Simulation summary

r2SCAN run on tetragonal potassium niobium oxide, +2% (110) biaxial strain, out-of-plane dimension fixed (remark: doubtful) finished: orientationally averaged effective hole mass (harmonic average) = 1.541 m_e
HSE06+BSE run on K4WO5 (I4), +2% (110) biaxial strain, out-of-plane dimension fixed finished: ground-state direct-exciton binding energy = 1.549 eV, energy of the lowest optically active exciton = 3.563 eV, refractive index at λ = 589 nm from the Bethe–Salpeter equation = 1.821
HSE06 run on TiCo6Ge6 (P6/mmm), -2.25% uniaxial deformation along [0001], cell otherwise fixed finished: mean density of states in a window of roughly ±0.4 eV centred on E_F = 0.236 states/eV per atom
vdW-DF3-opt1 run on CrRhTe (Cmcm), at 4 GPa finished: mean density of states in a window of roughly ±0.2 eV centred on E_F = 0.475 states/eV per atom
LDA run on C17H15AsO4 (P1) (remark: doubtful) finished: orientationally averaged effective hole mass (harmonic average) = 3.117 m_e
PET-MAD-S 1.6+D3(BJ) (machine-learned potential) run on carbon dioxide phase III, under biaxial strain of +1.5% in the (010) plane finished: volume per atom = 14 Å^3/atom; vs measured: unstrained CO2 (Pa-3): volume 14.82 Å³/atom (150 K, diffraction)
SevenNet-l3i5 (machine-learned potential) run on LaY3Ag2 (P4/mmm), +1.2% [110] uniaxial strain finished: energy relative to the unstrained structure = 0.569 meV atom⁻¹, axial stress under uniaxial loading (tensile positive) = 0.543 GPa
r2SCAN run on Pb2SnTiO6 (R3m) finished: mass density = 8.586 g/cm^3, cell parameter a = 5.687 Å, length of lattice vector c = 14.02 Å
rVV10 run on C4H8Cl2N8Zn (P2_1/c) finished: electron effective mass = 2.68 m_e
rMS-RPBEl run on InCoGaF6 (C2) (remark: doubtful: it includes the strain energy of another functional's geometry) finished: ΔE_f = -2.0 eV atom⁻¹
DD-r²SCANH run on CsUO3Br (P21/m), +3% uniaxial strain along [010] finished: computed bandgap energy = 4.9 eV
LDA (VWN) run on Ti2VSi3 (Amm2), under biaxial strain of +1% in the (010) plane finished: mean density of states in a window of roughly ±0.2 eV centred on E_F = 0.659 states/eV per atom
vdW-DF-cx run on AGS (P-4m2), in the AgGaSe2 lattice finished: Hill shear modulus = 18.18 GPa, E_Hill = 45.05 GPa, elastic stiffness constant C11 = 61.06 GPa, elastic stiffness constant C12 = 3.77 GPa, elastic stiffness constant C13 = 19.43 GPa; vs measured: unstrained AgGaS2 (I-42d): shear modulus 19 GPa, Young's modulus 52 GPa
AM05 run on AgNi3Al4 (P4/mmm) finished: computed bandgap energy = 0.0 eV
GLLB-SC run on thiophosphoryl trifluoride (Pmn2_1) finished: orientationally averaged effective hole mass (harmonic average) = 2.642 m_e
SCAN+rVV10 run on BiGaWO6 (P312) finished: orientationally averaged effective hole mass (harmonic average) = 0.558 m_e